DFT results

* WTa3Si4 in Pmm2: PBE density ρ 11.01 g/cm3, mean nearest-neighbor separation 2.606 Å, a 3.160 Å, unit-cell parameter b 7.792 Å, lattice parameter c 5.138 Å, mean bond length between the Ta site and its 12 nearest neighbours 2.855 Å
* SrLaScO4 in I4mm: PBEsol density ρ 5.539 g/cm3, mean nearest-neighbor separation 2.139 Å, a 4.012 Å, lattice parameter c 12.50 Å, mean bond length between the Sc site and its 6 nearest neighbours 2.060 Å
* SiGe7 in I-42m: PBE density ρ 4.746 g/cm3, mean nearest-neighbor separation 2.460 Å, a 5.726 Å, lattice parameter c 11.45 Å, mean bond length between the Si site and its 4 nearest neighbours 2.440 Å
* zincblende gallium(III) antimonide: PBE density ρ 5.293 g/cm3, mean nearest-neighbor separation 2.692 Å, a 6.217 Å, mean bond length between the Sb site and its 4 nearest neighbours 2.692 Å [experiment: density 5.61 g/cm³ (300 K), a = 6.12 Å (zincblende, 293 K)]
* VMoTe4 in P-6m2: rev-vdW-DF2 density ρ 7.226 g/cm3, mean nearest-neighbor separation 2.716 Å, a 3.559 Å, lattice parameter c 13.77 Å, mean bond length between the V site and its 6 nearest neighbours 2.698 Å
* SnSTe in P-6m2: rVV10 density ρ 5.504 g/cm3, mean nearest-neighbor separation 2.911 Å, a 3.711 Å, lattice parameter c 28.17 Å, mean bond length between the Sn site and its 6 nearest neighbours 3.012 Å
* K2HgAs in P63/mmc: PBEsol density ρ 4.774 g/cm3, mean nearest-neighbor separation 3.228 Å, a 5.193 Å, lattice parameter c 10.54 Å, mean bond length between the Hg site and its 3 nearest neighbours 2.998 Å
* B2 VRu in Pm-3m, (001)-plane biaxial strain: -1%: LDA density ρ 9.887 g/cm3, mean nearest-neighbor separation 2.550 Å, smallest first-neighbour distance of ruthenium 2.550 Å, longest Ru–neighbour distance in the first coordination sphere 2.550 Å, (001) out-of-plane strain 1.373 %
* HfPtSi in Pnma: PBEsol density ρ 14.12 g/cm3, mean nearest-neighbor separation 2.546 Å, a 6.519 Å, unit-cell parameter b 3.867 Å, lattice parameter c 7.495 Å, mean bond length between the Pt site and its 6 nearest neighbours 2.615 Å [experiment: a = 6.549, b = 3.883, c = 7.506 Å (powder XRD, on the paper's own axes)]
* C15 Mg2La in Fd-3m: r2SCAN density ρ 3.679 g/cm3, mean nearest-neighbor separation 3.283 Å, a 8.781 Å, shortest Mg–X distance (X any atom) 3.104 Å [experiment: density 3.677 g/cm³, a = 8.801 Å (Cu2Mg type)]
* TiSn2C3 in P3m1: PBEsol density ρ 6.232 g/cm3, mean nearest-neighbor separation 1.962 Å, a 3.107 Å, lattice parameter c 10.24 Å, avg. 1NN shell distance (Sn site) 2.807 Å
* GaAlP2 in Cm: LDA density ρ 3.322 g/cm3, mean nearest-neighbor separation 2.339 Å, a 19.83 Å, unit-cell parameter b 3.818 Å, lattice parameter c 6.285 Å, angle between the a and c axes of the conventional cell 90.00 degrees
* TiTa2Nb2N5 in R-3m: PBEsol density ρ 10.76 g/cm3, mean nearest-neighbor separation 2.165 Å, a 3.071 Å, lattice parameter c 37.74 Å, mean bond length between the Ti site and its 6 nearest neighbours 2.140 Å
* Sn2BiTaO6 in Pmm2: r2SCAN+rVV10 density ρ 7.494 g/cm3, mean nearest-neighbor separation 2.052 Å, a 3.844 Å, unit-cell parameter b 7.930 Å, lattice parameter c 5.257 Å, mean bond length between the Sn site and its 6 nearest neighbours 2.508 Å
* EuSrHfSnO6 in F-43m: PBE density ρ 7.513 g/cm3, mean nearest-neighbor separation 2.231 Å, a 8.240 Å, mean bond length between the Sn site and its 6 nearest neighbours 2.060 Å
* HfCrC2 in P4/mmm: PBEsol (remark: not the ground state) density ρ 10.06 g/cm3, mean nearest-neighbor separation 2.152 Å, a 3.124 Å, lattice parameter c 4.305 Å, mean bond length between the Cr site and its 6 nearest neighbours 2.190 Å